Calculated properties

r²SCAN run on strontium orthostannate (Sr₂SnO₄) [P4₂/ncm] finished: incompressibility = 123 GPa; vs observed: Sr2SnO4 (I4/mmm): bulk modulus 122 GPa (powder, synchrotron XRD in a diamond anvil cell)